Calculated properties

At the r2SCAN level, HfTiInN [P-3m1] shows an electrical resistivity at 300 K of 35.6 μΩ cm.

According to MGGAC, sodium azide [#140] has a calculated direct gap Eg,dir of 4.505 eV.

As measured, Se (P21/c) has a volume of 29.25 Å³/atom (150 K, diffraction). At the LDA level, elemental selenium [#63] shows an average volume per atom of 26.6 Å3/atom.

According to PBEsol, Sr3Ga2SnGe [Imm2] has an average volume per atom of 28.3 Å3/atom.

At the r2SCAN level, ZrNiSi4 [#166] (remark: without LO-TO splitting) shows a highest phonon wavenumber at q = 0 (without LO–TO splitting) of 424 1/cm.

According to HSE12s, rhombohedral lead(II) zirconate [#160] has a calculated Eg of 4.33 eV.

According to BLYP+D3(BJ), CaBi2O6 [#162] (-0.5% (0001) biaxial strain) (remark: doubtful: it relaxed to a cell whose proportions differ from the given one's by over 8%) has a softest optical mode frequency at q = 0 (negative if unstable) of 49.49 1/cm.

According to r2SCAN, D022 zirconium trialuminide [#139] (remark: without LO-TO splitting) has a highest phonon wavenumber at q = 0 (without LO–TO splitting) of 347 1/cm.

According to HSE06, Ag3Mg2BiO6 [#12] (keeping the Na3Mg2BiO6 lattice) (remark: doubtful) has a calculated Eg of 0.97 eV.

According to optPBE-vdW, RuCuNiAl3 [P3m1] has a formation enthalpy of -0.51 eV atom⁻¹.

According to SOGGA, Cu4Si [#121] (remark: doubtful: it includes the strain energy of another functional's geometry) has a formation enthalpy of 0.06 eV atom⁻¹.

At the PBEsol level, SrHfPd2 [#123] shows a formation enthalpy of -0.61 eV atom⁻¹.

At the PBEsol level, BaAgGaGe2 [#119] shows a c-axis resistivity–mean free path product of 33.60 10⁻¹⁶ Ω m².

According to r²SCAN+D3(BJ), LiS8 [#2] (P = 3 GPa) (remark: without LO-TO splitting) has a highest phonon wavenumber at q = 0 (without LO–TO splitting) of 726 1/cm.

At the PET-MAD-S 1.6 (machine-learned potential) level, CaLaIn4 [#44] (remark: without LO-TO splitting) shows a highest phonon wavenumber at q = 0 (without LO–TO splitting) of 164 1/cm.

At the PBEsol+D3(BJ) level, CaSnN2 [I-42d] (remark: doubtful: it relaxed to a cell whose proportions differ from the given one's by over 8%) shows a hole effective mass mh* harmonically averaged over directions of 0.593 m_0.